DFT results

Task: estimate the r2SCAN meta-GGA result for NiBe$_{8}$B in R3m, #160.
Answer: V/N 7.9 Å^3/atom

Task: estimate the r²SCAN+U result for Li3FeF6 in C2/m.
Answer: V/N 10.5 Å^3/atom

Task: estimate the r²SCAN+rVV10 result for Na$_{3}$PS$_{4}$ in I$\bar{4}$2m, #121.
Answer: V/N 22.8 Å^3/atom
Experiment gives Na3PS4 (P-421c) a volume of 21.44 Å³/atom (300 K, diffraction).

Task: estimate the DFT (PBE) result for K$_{2}$BaCl$_{4}$ in I$\bar{4}$2d, #122.
Answer: V/N 30.4 Å^3/atom

Task: estimate the DFT (PBE) result for NaSbO$_{2}$ in P2$_{1}$/c, #14.
Answer: V/N 20.8 Å^3/atom

Task: estimate the r2SCAN meta-GGA result for Cs$_{4}$CrAgAs$_{2}$ in Imm2, #44.
Answer: V/N 37.3 Å^3/atom

Q: What does r²SCAN+U give for Cs$_{2}$NiO$_{3}$ in C2/c, #15?
A: The V/N is 19.1 Å^3/atom.

Task: estimate the r2SCAN meta-GGA result for BaRuO$_{4}$ in P2$_{1}$, #4.
Answer: V/N 15.7 Å^3/atom

Q: What does r2SCAN meta-GGA give for Sr$_{3}$ZnCoO$_{6}$ in R$\bar{3}$c, #167?
A: The V/N is 12.8 Å^3/atom.
In the lab, it shows a volume of 13.04 Å³/atom (295 K, diffraction).

Q: What does r2SCAN meta-GGA give for NaMoF$_{4}$ in P2/c, #13?
A: The V/N is 13.7 Å^3/atom.

Q: What does DFT (PBE) give for CsHg$_{2}$Br$_{5}$ in P2$_{1}$/m, #11?
A: The V/N is 40.3 Å^3/atom.
Experimentally, it has a volume of 35.19 Å³/atom (diffraction).

Q: What does r²SCAN+rVV10 give for USbS in I4/mmm, #139?
A: The V/N is 24.4 Å^3/atom.

Q: What does r2SCAN meta-GGA give for antiperovskite Mn$_{3}$RhN in Pm$\bar{3}$m, #221?
A: The V/N is 12.1 Å^3/atom.
In experiments on it, the volume is 12.21 Å³/atom (diffraction).

Task: estimate the r2SCAN meta-GGA result for AuRu(CN)3 in C2/m.
Answer: V/N 15.1 Å^3/atom

Task: estimate the r2SCAN meta-GGA result for Pt2MnAl in P4/mmm.
Answer: V/N 14.5 Å^3/atom

Task: estimate the r2SCAN meta-GGA result for PbHgMoO$_{5}$ in P$\bar{1}$, #2.
Answer: V/N 16.9 Å^3/atom

Q: What does r²SCAN+rVV10 give for ordered CoTe$_{0.5}$Se$_{0.5}$ in P$\bar{6}$m2, #187?
A: The V/N is 17.1 Å^3/atom.

Task: estimate the r2SCAN meta-GGA result for LaCeNp$_{2}$O$_{6}$ in Pm, #6.
Answer: V/N 15.7 Å^3/atom

Task: estimate the r²SCAN+rVV10 result for TlIr$_{3}$S$_{5}$ in C2/m, #12.
Answer: V/N 19.0 Å^3/atom

Task: estimate the r²SCAN+U result for Mn$_{2}$O(PO$_{4}$) in C2/c, #15.
Answer: V/N 11.5 Å^3/atom

Task: estimate the r²SCAN+U result for YBO$_{3}$ in Pnma, #62.
Answer: V/N 12.0 Å^3/atom
In experiments on YBO3 (Cmcm), the volume is 10.89 Å³/atom (diffraction).

Task: estimate the r2SCAN meta-GGA result for LiRhTl$_{2}$ in Cmcm, #63.
Answer: V/N 20.0 Å^3/atom

Task: estimate the r2SCAN meta-GGA result for ScOsBe2B2 in Cmmm (no spin).
Answer: V/N 10.6 Å^3/atom

Task: estimate the r2SCAN meta-GGA result for ThScSi in P4/nmm, #129.
Answer: V/N 24.0 Å^3/atom